compound & symmetry & case & method & remark & result & expt. \\
\hline
AgLa2Si & Pmmm & - & r2SCAN+SOC & - & N(E) within ~0.2 eV of EF 0.683 states/eV per atom; average band velocity magnitude at EF 3.622 10⁵ m/s & - \\
CuTiB & Cmcm & - & N12 & - & N(E) within ~0.2 eV of EF 0.369 states/eV per atom & - \\
AgBaO2 & Cmcm & - & HSE & doubtful: the run may have ended in a false, metastable or unconverged electronic or spin state & theoretical energy band gap 0.0 eV & - \\
ScYLi2Se3S & Pm & - & GGA-PBEsol & - & E_form -1.7 eV atom⁻¹ & - \\
ordered Na0.5Li0.5CaAs0.5P0.5 & Pmm2 & 1:1 superlattice & r2SCAN+D3(BJ) & doubtful & directionally averaged hole effective mass (harmonic mean) 2.616 mₑ & - \\
AlGa3PN3 & Pm & -1.6% uniaxial deformation along [100] & r²SCAN & - & theoretical energy band gap 0.3 eV & - \\
rocksalt indium mononitride & Fm-3m & -1.6% isotropic strain within the (110) plane & r²SCAN & - & V/N 12 Å3/atom & unstrained InN (P63mc): volume 15.39 Å³/atom (diffraction) \\
Au2CsF3 & Immm & - & r²SCAN & - & crystallographic density Dx 7.680 g/cm³; average distance from each atom to its closest neighbor 2.314 angstrom; unit-cell parameter a 4.070 angstrom; lattice constant b 4.136 angstrom; ⟨d⟩ from the Au site to its 5 NNs 2.606 angstrom & - \\
metallic silver & Fm-3m & -0.75% isotropic strain within the (110) plane & r²SCAN & - & electron-phonon resistivity at 300 K 2 μΩ-cm & unstrained Ag (Fm-3m): resistivity 1.59 μΩ cm (DC) \\
PtSn2S4Se2 & C2/m & -1% isotropic strain within the (100) plane & GW (G0W0 from HSE06) & - & theoretical minimum direct band gap 2.232 eV & - \\
ordered Zr2NTe0.5Se0.5 & P-6m2 & - & GGA-PBEsol & - & electron-phonon resistivity at 300 K 27 μΩ-cm & - \\
MgSrO2 & P4/nmm & - & MS2 & - & CBM effective mass 0.55 mₑ & - \\
Zn3Pd2NiRh3Al3 & Imm2 & - & GGA-PBEsol & - & crystallographic density Dx 9.053 g/cm³; average distance from each atom to its closest neighbor 2.539 angstrom; unit-cell parameter a 4.215 angstrom; lattice constant b 12.64 angstrom; lattice parameter c 5.901 angstrom; average distance from Pd to its 8 nearest neighbors 2.597 angstrom & - \\
ordered SiSe0.5S1.5 & P21 & - & rVV10 & - & E_form -0.7 eV atom⁻¹ & - \\
Y2LaO4I & P4/mmm & - & MACE-MPA-0 (machine-learned potential) & without LO-TO splitting & ω_max(Γ) 518 1/cm & - \\
spinel V2MnO4 & - & - & r²SCAN & not the ground state & crystallographic density Dx 4.794 g/cm³; average distance from each atom to its closest neighbor 2.017 angstrom; unit-cell parameter a 8.489 angstrom; ⟨d⟩ from the Mn site to its 4 NNs 2.013 angstrom & density 4.76 g/cm³ (cubic spinel, pycnometry), a = 8.522 Å (cubic spinel, 298 K) \\